compound & space group & method & atomic volume [A^3/atom] & measured \\
\hline
ZrPdCa2O6 & P2_1/m, No. 11 & DFT (r2SCAN) & 12.2 & - \\
MoScO4F & C2/c, No. 15 & hybrid DFT (HSE06) & 16.8 & - \\
Mo3TiB8 & P2_1/m, No. 11 & DFT (r2SCAN) & 8.8 & - \\
TiMo2N4 & Pbcn & DFT (r2SCAN) & 10.4 & - \\
Sc3Li2P3S & R3m, No. 160 & DFT (r2SCAN) & 17.7 & - \\
ThSrN2 & R-3m, No. 166 & DFT (r2SCAN) & 18.3 & - \\
NiMo8Zr18Si & P-6m2, No. 187 & DFT (r2SCAN) & 20.4 & - \\
VZnC & P-3 & DFT (r2SCAN) & 11.8 & - \\
GaAuSiF6 & P1, No. 1 & DFT (r2SCAN) & 15.6 & - \\
AlPO4 & I-4, No. 82 & r2SCAN+rVV10 & 18.6 & AlPO4 (P3121): volume = 12.89 Å³/atom (diffraction) \\
CoZnS2 & I-42d, No. 122 & r2SCAN+rVV10 & 18.6 & - \\
Al2AuRhMn & I4mm, No. 107 & DFT (r2SCAN) & 14.6 & - \\